First-principles data

Crystal	Space group	Case	Method	Remark	Result	expt.
AuIn2SnBi	P3m1	+3% biaxial strain in the (0001) plane	HSE	-	calculated band gap 0.00 eV	-
trigonal Hf3Ta2WN6	P3m1, No. 156	uniaxially strained by -1.5% along [11-20]	GGA-PBEsol	-	calculated band gap 0.00 eV	-
trigonal Ti3MoGe2	P-3m1, No. 164	-	RPA@r2SCAN	-	energy of formation -0.49 eV/atom	-
tetragonal ZrPt2Ni	I4/mmm, No. 139	-	HSE	-	lowest optical phonon at the zone centre (negative if imaginary) 108.1 cm⁻¹	-
hexagonal LaTlSeTe	P-6m2, No. 187	-	r²SCAN	-	volume 35.3 Å³/atom	-
tetragonal Ti3AuIn2	P4/mmm, No. 123	-	SOGGA	without LO-TO splitting	top optical phonon 246 cm-1	-
rhombohedral CdBe4SSe4	R3m, No. 160	-	DD-r2SCANH	-	calculated smallest direct gap 2.767 eV	-
WVO4	I41md	+3% uniaxial strain along [100]	GGA-PBEsol	-	density of states within about 0.4 eV of the Fermi level 0.410 states/eV per atom; energy relative to the unstrained cell 11.47 meV/atom; uniaxial stress, positive in tension 12.50 GPa	-
orthorhombic Li2RuO3 (lithium ruthenate)	Immm, No. 71	-	MACE-MPA-0 (machine-learned potential)	-	lowest optical phonon at the zone centre (negative if imaginary) 172.1 cm⁻¹	-
monoclinic ordered Sr0.5Ca0.5Sn0.75Ge0.25N	Pm, No. 6	-	HISS	-	volume 18.9 Å³/atom	-
rhombohedral Cd4SnSTe4	R-3m, No. 166	-	GGA-PBEsol	-	density of states within about 0.2 eV of the Fermi level 0.149 states/eV per atom	-
monoclinic ZrNb4	C2/m, No. 12	-	MACE-MPA-0 (machine-learned potential)	doubtful: it relaxed to a cell whose proportions differ from the given one's by over 8%	energy of formation 0.04 eV/atom	-
trigonal SrMnTeO6	P312, No. 149	-	GGA-PBEsol	-	energy of formation -1.89 eV/atom	-
tetragonal NaAlSe2	I-42d, No. 122	-	HSE12	-	mean electron mass 0.23 m_e	-
FeCoAl2	P4/mmm	P4/mmm order with 33% unlike pairs	PBEsol+DMFT	-	largest lasting moment of a d shell in the paramagnet 0.478 μB; largest instantaneous moment of a d shell 1.671 μB; mass enhancement of the quasiparticles 1.574	-
Pd7Al3	C2/m	-2.4% biaxial strain in the (010) plane	SevenNet-l3i5 (machine-learned potential)	-	volume 14.6 Å³/atom	-
trigonal ordered Sn0.5Ge0.5Pb2	P3m1, No. 156	-	AM05	-	density of states within about 0.4 eV of the Fermi level 0.298 states/eV per atom	-
trigonal RuCo2NiAl2	P3m1, No. 156	at 7.5 GPa	GGA-PBEsol	-	density of states within about 0.2 eV of the Fermi level 0.834 states/eV per atom; spin polarisation near the Fermi level 11.48 %; largest spin moment on one atom 0.639 μB	-
tetragonal Mn2Ta2CSi2	I4/mmm, No. 139	-	PBEsol+DMFT	-	largest lasting moment of a d shell in the paramagnet 0.678 μB; largest instantaneous moment of a d shell 1.942 μB; mass enhancement of the quasiparticles 1.805	-
monoclinic C6H8As2	P2_1/c, No. 14	at 8 GPa	rVV10	-	volume 8.3 Å³/atom	-
tetragonal Ti10FeCo	I4/mmm, No. 139	-	SevenNet-0 (machine-learned potential)	-	bulk modulus 129 GPa	-
tetragonal LaCoNb2O7Cl	P4/mmm, No. 123	-	GGA-PBEsol	-	volume 14.5 Å³/atom	-
tetragonal W2CoPt4Cu	P4/mmm, No. 123	-	r²SCAN	-	lattice constant a 3.847 Å; lattice constant c 7.829 Å; density 18.20 g/cm³; mean distance to the nearest neighbour 2.720 Å	-
TaMnSe5	P21/m	-0.75% uniaxial strain along [010]	rVV10	not the ground state	longest distance from Se to its first shell of neighbours 2.818 Å; mean transverse strain 0.194 %	-
tetragonal Al3NiCu2	P4mm, No. 99	-	revTPSS	-	calculated band gap 0.00 eV	-
Be2Zn3S3Te2	R3m	+1.8% shear strain between [0001] and [1-100]	GGA-PBEsol	-	hole mass (harmonic mean over directions) 0.285 m_e; energy relative to the unstrained cell 0.565 meV/atom; shear stress 0.492 GPa	-
SnSTe	P3m1	-	RPA@r2SCAN	-	energy relative to the P2/m structure 47.42 meV/atom	-
Ta3TiV2Pt2	I4mm	-	GGA-PBEsol	-	bulk modulus 222 GPa	-
tetragonal BaNiPdP4	I-4m2, No. 119	-	SevenNet-l3i5 (machine-learned potential)	-	bulk modulus 100 GPa	-
monoclinic nickel tungsten oxide	-	↑↑↓↓ spin order	evGW0@r2SCAN	-	calculated band gap 3.74 eV	NiWO4 (monoclinic wolframite, P2/c): band gap 3.0 eV (powder, 300 K, optical absorption)
tetragonal TaRu	P4/mmm, No. 123	under biaxial strain of -0.5% in the (100) plane	r²SCAN	-	lattice constant c 3.380 Å; density 14.91 g/cm³; mean distance to the nearest neighbour 2.739 Å; shortest distance from Ru to its first shell of neighbours 2.739 Å; longest distance from Ru to its first shell of neighbours 3.380 Å; strain normal to the (100) plane 0.500 %	unstrained TaRu (L1_0, P4/mmm): density 14.83 g/cm³; unstrained TaRu (P4/mmm): a = 3.053, c = 3.389 Å (diffraction)
Sc2CuAgO4	P-6m2	-	EV93	-	mean electron mass 0.85 m_e	-